Computed values

In3 O7 Ta1 (P-1, no. 2) | r2SCAN meta-GGA (remark: has imaginary modes; without LO-TO splitting) | highest phonon wavenumber at q = 0 (without LO–TO splitting): 918 cm-1
La2IrCuAs2O2 (P-4m2) | r2SCAN meta-GGA (remark: has imaginary modes; without LO-TO splitting) | highest phonon wavenumber at q = 0 (without LO–TO splitting): 410 cm-1
Ge4SiS6 (Cc) | r²SCAN+rVV10 (remark: without LO-TO splitting) | highest phonon wavenumber at q = 0 (without LO–TO splitting): 555 cm-1
B2 Mg1 O5 Sr1 (P21/c, no. 14) | r2SCAN meta-GGA (remark: without LO-TO splitting) | highest phonon wavenumber at q = 0 (without LO–TO splitting): 1440 cm-1
Cu2 O5 Y2 (C2/m, no. 12) | r2SCAN meta-GGA (remark: without LO-TO splitting) | highest phonon wavenumber at q = 0 (without LO–TO splitting): 641 cm-1
Ag6 F12 Hf1 (R-3, no. 148) | r2SCAN meta-GGA (remark: without LO-TO splitting) | highest phonon wavenumber at q = 0 (without LO–TO splitting): 591 cm-1
Cu3 P11 (Cm, no. 8) | r2SCAN meta-GGA (remark: without LO-TO splitting) | highest phonon wavenumber at q = 0 (without LO–TO splitting): 498 cm-1
NiV3O8 (P1) | r²SCAN+U (remark: without LO-TO splitting) | highest phonon wavenumber at q = 0 (without LO–TO splitting): 1003 cm-1
Bi4 Ni4 Ti3 (I-42m, no. 121) | r2SCAN meta-GGA (remark: without LO-TO splitting) | highest phonon wavenumber at q = 0 (without LO–TO splitting): 257 cm-1
Ba2 O8 Pt3 (C2/m, no. 12) | r2SCAN meta-GGA (remark: without LO-TO splitting) | highest phonon wavenumber at q = 0 (without LO–TO splitting): 644 cm-1
MnP-type NiSi (Pnma) | r2SCAN meta-GGA (remark: without LO-TO splitting) | highest phonon wavenumber at q = 0 (without LO–TO splitting): 413 cm-1 [measured: NiSi (Pnma): highest zone-centre phonon = 398 cm⁻¹ (film, Raman scattering at room temperature)]
elpasolite Rb2NaAlF6 | r2SCAN meta-GGA (remark: without LO-TO splitting) | highest phonon wavenumber at q = 0 (without LO–TO splitting): 560 cm-1
As2 Cu1 O2 Y2 Zn1 (P-4m2, no. 115) | r2SCAN meta-GGA (remark: without LO-TO splitting) | highest phonon wavenumber at q = 0 (without LO–TO splitting): 535 cm-1
Nb1 O4 Si1 (I41/amd, no. 141) | r2SCAN meta-GGA (remark: without LO-TO splitting) | highest phonon wavenumber at q = 0 (without LO–TO splitting): 1064 cm-1
Ca1 H6 N3 Rb1 (C2/c, no. 15) | r2SCAN meta-GGA (remark: has imaginary modes; without LO-TO splitting) | highest phonon wavenumber at q = 0 (without LO–TO splitting): 3494 cm-1
zinc nitride fluoride (I-42d, no. 122) | r2SCAN meta-GGA (remark: without LO-TO splitting) | highest phonon wavenumber at q = 0 (without LO–TO splitting): 721 cm-1
S2 Sb2 Te1 (C2/m, no. 12) | r²SCAN+rVV10 (remark: without LO-TO splitting) | highest phonon wavenumber at q = 0 (without LO–TO splitting): 308 cm-1
lanthanum aluminum germanide (I41md, no. 109) | r2SCAN meta-GGA (remark: without LO-TO splitting) | highest phonon wavenumber at q = 0 (without LO–TO splitting): 353 cm-1 [measured: highest zone-centre phonon = 353 cm⁻¹ (body-centred tetragonal, single crystal, 300 K, polarised Raman)]
F5 Sc1 Sn1 (Immm, no. 71) | r2SCAN meta-GGA (remark: has imaginary modes; without LO-TO splitting) | highest phonon wavenumber at q = 0 (without LO–TO splitting): 518 cm-1
MnAl2WO8 (Cmmm) | r²SCAN+U (remark: without LO-TO splitting) | highest phonon wavenumber at q = 0 (without LO–TO splitting): 895 cm-1
Ca2 Ga1 In1 O5 (Cmc21, no. 36) | r2SCAN meta-GGA (remark: without LO-TO splitting) | highest phonon wavenumber at q = 0 (without LO–TO splitting): 699 cm-1
vacancy-ordered double perovskite cesium hexachlorozirconate | r²SCAN+rVV10 (remark: without LO-TO splitting) | highest phonon wavenumber at q = 0 (without LO–TO splitting): 324 cm-1
MoAl4 (Cm) | r2SCAN meta-GGA (remark: without LO-TO splitting) | highest phonon wavenumber at q = 0 (without LO–TO splitting): 432 cm-1
CeCuS2 (P21/c) | r2SCAN meta-GGA (remark: without LO-TO splitting) | highest phonon wavenumber at q = 0 (without LO–TO splitting): 302 cm-1
F1 O2 Sc1 Sn1 (P4mm, no. 99) | r2SCAN meta-GGA (remark: without LO-TO splitting) | highest phonon wavenumber at q = 0 (without LO–TO splitting): 530 cm-1
gamma-ammonium silicofluoride | r²SCAN+rVV10 (remark: has imaginary modes; without LO-TO splitting) | highest phonon wavenumber at q = 0 (without LO–TO splitting): 3523 cm-1
F7 Ge1 Sc1 (P21/m, no. 11) | r2SCAN meta-GGA (remark: has imaginary modes; without LO-TO splitting) | highest phonon wavenumber at q = 0 (without LO–TO splitting): 697 cm-1
Ba3 Bi2 S4 Te2 (R-3m, no. 166) | r²SCAN+rVV10 (remark: without LO-TO splitting) | highest phonon wavenumber at q = 0 (without LO–TO splitting): 255 cm-1
Ag1 F7 Rh1 (Pnma, no. 62) | r2SCAN meta-GGA (remark: without LO-TO splitting) | highest phonon wavenumber at q = 0 (without LO–TO splitting): 714 cm-1
Ca1 Ge1 O5 V1 (C2/c, no. 15) | r²SCAN+U (remark: has imaginary modes; without LO-TO splitting) | highest phonon wavenumber at q = 0 (without LO–TO splitting): 879 cm-1
Se2 Si1 Sr2 Te2 (P21/m, no. 11) | r²SCAN+rVV10 (remark: without LO-TO splitting) | highest phonon wavenumber at q = 0 (without LO–TO splitting): 409 cm-1
In1 N1 Ti3 (Pm-3m, no. 221) | r2SCAN meta-GGA (remark: without LO-TO splitting) | highest phonon wavenumber at q = 0 (without LO–TO splitting): 615 cm-1